In experiments on Al0.25Ga0.75N (alloy, P63mc), the band gap is 3.95 eV (film, 106 nm, 300 K, spectroscopic ellipsometry).
Q: What does HSE06@PBE give for orthorhombic ordered Al0.25Ga0.75N (Pmm2, orthorhombic)?
A: The calculated minimum direct energy gap is 2.931 eV.

When Sr3GdRhO6 (R-3c) is measured, a = 9.784, c = 11.42 Å (powder XRD).
Task: estimate the PBE+U result for rhombohedral Sr3GdRhO6 (R-3c, rhombohedral).
Answer: a 9.891 angstrom and cell parameter along the c axis 11.51 angstrom

Task: estimate the PET-OMAD-S (machine-learned potential) result for tetragonal ordered CdSe0.2Te0.8 (I4/mmm, tetragonal).
Answer: volume per atom 26.1 Å³ per atom

Q: What does DFT (r2SCAN) give for GeSnN2 (R-3m)?
A: The formation energy from the elements is 0.61 eV atom⁻¹.

Q: What does HSE06@PBE give for Pb2ZrGeN4 (Cm) (-1% biaxial strain in the (100) plane)?
A: The calculated bandgap energy is 2.43 eV.

Task: estimate the DFT (PBE) result for orthorhombic VTaO4 (Cmc21, orthorhombic).
Answer: net magnetization 0.33 Bohr magnetons per atom

Task: estimate the DFT (r2SCAN) result for cubic Zr4Co7Ge6 (Im-3m, cubic) (biaxial ε∥ = +1.2%, (111) plane).
Answer: electronic DOS in a window of about ±0.4 eV centered on the Fermi energy 0.479 states/eV per atom

Task: estimate the DFT (PBE) result for rhombohedral ordered Ge0.2Si0.8C (R3m, rhombohedral).
Answer: conduction-band effective mass 0.33 m0

Task: estimate the DFT (PBEsol) result for orthorhombic ordered Sc0.5In0.25Al0.25N (Pmmm, orthorhombic) (pressure: 20 GPa).
Answer: lowest q = 0 optical phonon frequency ν_opt (minus sign if imaginary) 136.1 cm-1

In experiments on unstrained SiO2 (P3221), the volume is 12.57 Å³/atom (diffraction).
Task: estimate the non-SCC DFTB (tight binding) result for alpha-quartz silica (biaxial ε∥ = -1.2%, (0001) plane).
Answer: volume per atom 12.0 Å³ per atom

Task: estimate the PET-MAD-S 1.6 (machine-learned potential) result for rhombohedral ordered PbSe0.5Te0.5 (R-3m, rhombohedral) (biaxial ε∥ = +2%, (0001) plane) (remark: without LO-TO splitting).
Answer: ω_max(Γ) 120 cm-1

Task: estimate the SevenNet-l3i5 (machine-learned potential) result for trigonal CoNiTe2 (P-3m1, trigonal) (uniaxial [0001] strain of +1%).
Answer: volume per atom 18.1 Å³ per atom